First-principles data

Mg2Zn3Te5 (space group I-4m2) (+0.75% uniaxial strain along [110]) was studied in r2SCAN+D4, where its atomic volume equals 30.3 Å³/atom.
Within HSE, Au<sub>4</sub>Se<sub>4</sub>Br<sub>3</sub>Cl (space group P1, #1) (remark: doubtful: it includes the strain energy of another functional's geometry) is found to have an E<sub>f</sub> of -0.20 eV atom⁻¹.
Within r2SCAN+SOC, Mg<sub>5</sub>AgLa (space group P4/mmm, #123) is found to have a density of states N(E) averaged over approximately E<sub>F</sub> ± 0.4 eV of 0.704 states/eV per atom.
Within rMGGAC, Al<sub>3</sub>BN<sub>2</sub>P<sub>2</sub> (space group P-4m2, #115) (P = 12 GPa) is found to have a calculated E<sub>g</sub> of 0.76 eV.
Within PET-OMat-S (machine-learned potential), Fe<sub>3</sub>YLa<sub>2</sub>Si<sub>6</sub> (space group C2/m, #12) is found to have an E<sub>f</sub> of -0.62 eV atom⁻¹.
When unstrained CdGa2S4 (I-4) is measured, the highest zone-centre phonon is 363 cm⁻¹ (single crystal, room-temperature Raman). CdGa<sub>2</sub>S<sub>4</sub> (cadmium thiogallate) (space group I-4, #82) (with the lattice vectors of CoGa<sub>2</sub>S<sub>4</sub>) was studied in GGA-PBEsol (remark: without LO-TO splitting), where its highest-frequency Γ mode without LO–TO splitting equals 401 cm⁻¹.
Within GGA-PBEsol, antiperovskite AlLa<sub>3</sub>C (remark: without LO-TO splitting) is found to have a highest-frequency Γ mode without LO–TO splitting of 142 cm⁻¹.
Within PET-OMat-S (machine-learned potential), ScZrGa (space group I4mm) is found to have an elastic stiffness coefficient c<sub>44</sub> of 72.60 GPa, a Poisson's ratio (Voigt–Reuss–Hill average) of 0.316, a longitudinal sound speed in the polycrystalline material of 4.735 km/s, a transverse wave speed c<sub>T</sub> in a polycrystalline solid of 2.458 km/s and a Debye temperature Θ<sub>D</sub> from the average sound velocity of 298.1 K.
LuSbO<sub>4</sub> (space group I4<sub>1</sub>/a, #88) was studied in optB86b-vdW, where its electron band mass equals 0.34 m_e.
In experiments on Zn (P63/mmc), the volume is 15.21 Å³/atom (diffraction). Zn (zinc) (space group Fm-3m, #225) was studied in HISS, where its atomic volume equals 14.9 Å³/atom.
SrY<sub>2</sub>O<sub>4</sub> (strontium yttrium oxide) (space group Cmcm, #63) was studied in PET-OMAD-S+D3(BJ) (machine-learned potential), where its B<sub>0</sub> equals 129 GPa.
CdTa<sub>2</sub>O<sub>6</sub> (cadmium metatantalate) (space group C2/m, #12) was studied in GGA-PBEsol, where its electron band mass equals 0.90 m_e.
TiAu2Zn (space group P4/mmm) was studied in MACE-MPA-0 (machine-learned potential), where its B<sub>0</sub> equals 121 GPa.
CsPH<sub>2</sub> (space group Imm2, #44) was studied in HSE, where its lattice constant a equals 4.769 Å, its length of lattice vector b equals 5.949 Å, its cell length c equals 7.698 Å, its theoretical density equals 2.523 g/cm3 and its average nearest-neighbor distance equals 1.868 Å.
Within rVV10, LuBrI<sub>2</sub> (space group P2<sub>1</sub>/m, #11) (biaxially strained by +1.5% in the (010) plane, cell otherwise fixed) is found to have a calculated E<sub>g</sub> of 2.33 eV.
CuNiBaSi (space group P6<sub>3</sub>mc, #186) was studied in revTPSS (remark: doubtful: it includes the strain energy of another functional's geometry), where its E<sub>f</sub> equals -0.32 eV atom⁻¹.